Calculated properties

crystal; symmetry; functional; atomic volume [A^3/atom]; expt.
Ba2YNbO6; Fm-3m; PBE; 15.4; volume = 14.99 Å³/atom (diffraction)
CoIrGeSi; Pmn2₁; PBEsol; 13.4; -